Simulation summary

When ordered Mg0.5Cd0.5Se (space group I-42d) is calculated with DFT (r2SCAN), the calculated energy band gap is 2.12 eV.
We ran PBEsol+DMFT on CaRh2TlSn (space group I4mm) (pressurized to 5 GPa) and found that its calculated energy band gap is 0.00 eV.
We ran DSH on CuCdAlS3 (space group Cm) ((001) plane strained biaxially by +2%) and found that its calculated energy band gap is 2.63 eV.
We ran DD-RSH-CAM on Sr4GeS5 (space group I4/mmm) and found that its calculated energy band gap is 2.03 eV.
When ScRhNiCd (space group F-43m) is calculated with DFT (LDA), the calculated energy band gap is 0.00 eV.
When Ba2PdO4 (space group Cmmm) is calculated with LDA (VWN) (remark: doubtful: the gap is so narrow that the bands may be crossed or inverted), the calculated energy band gap is 0.04 eV.
As measured, AgAlO2 (R-3m) has a band gap of 3.2 eV (3-layer polytype, powder, diffuse reflectance). We ran hybrid DFT (HSE06) on delafossite silver aluminium oxide (space group R-3m) and found that its calculated energy band gap is 2.83 eV.
When NaBa2SbO (space group P4/mmm) is calculated with DFT (r2SCAN), the calculated energy band gap is 0.20 eV.
We ran hybrid DFT (HSE06) on KNaCu2Te2 (space group C2/m) and found that its calculated energy band gap is 1.58 eV.
When MgLa2Ga3 (space group P4/mmm) is calculated with hybrid DFT (HSE06), the calculated energy band gap is 0.00 eV.
When Cs2Be2Br5Cl (space group Cm) is calculated with RS-DDH, the calculated energy band gap is 7.62 eV.
We ran PBEsol+SOC on MgAg3 (space group P63/mmc) and found that its calculated energy band gap is 0.00 eV.
When InAl3N2As2 (space group P3m1) (+2.4% shear strain between [1-100] and [11-20]) is calculated with revTPSS, the calculated energy band gap is 0.00 eV.
When ordered Mg0.5Zn0.5S (space group P-4m2) ((001)-plane biaxial strain: +2%, cell clamped out of plane) is calculated with PBEsol+D3(BJ), the calculated energy band gap is 2.31 eV.
When CuIr2 (space group P-3m1) is calculated with vdW-DF3-opt1, the calculated energy band gap is 0.00 eV.
We ran hybrid DFT (HSE06) on ordered Mg0.5Hg0.5S (space group R-3m) ((0001) plane strained biaxially by -0.5%) and found that its calculated energy band gap is 2.50 eV.
We ran sX-LDA on NiSnSb (space group F-43m) and found that its calculated energy band gap is 0.00 eV.
In the lab, LiNbO3 (R3c) shows a band gap of 4.0 eV (approximate value). When LiNbO3 (lithium metaniobate) (space group P-1) is calculated with hybrid DFT (HSE06), the calculated energy band gap is 5.13 eV.
As measured, unstrained CaMoO4 (tetragonal scheelite, I41/a) has a band gap of 4.5 eV (single crystal, optical absorption). We ran mBJ on scheelite-type calcium molybdenum oxide (space group I41/a) ((110) plane strained biaxially by +1%) and found that its calculated energy band gap is 4.30 eV.
In the lab, unstrained ScSi (Cmcm) shows a band gap of 0 eV (metallic, no gap). We ran r2SCAN-L on ScSi (scandium monosilicide) (space group Pnma) (in the unit cell of TiSi) and found that its calculated energy band gap is 0.00 eV.
We ran hybrid DFT (HSE06) on InAlPAs (space group P3m1) (pressurized to 3 GPa) and found that its calculated energy band gap is 2.16 eV.
When Pd6AgAu3In2 (space group Cm) is calculated with hybrid DFT (HSE06), the calculated energy band gap is 0.00 eV.
When Lu4SnN2S (space group P-6m2) (in the unit cell of Sc4SnN2S) is calculated with DFT (r2SCAN), the calculated energy band gap is 0.00 eV.
When BaSbAsBi (space group Cm) is calculated with CAM-B3LYP, the calculated energy band gap is 2.85 eV.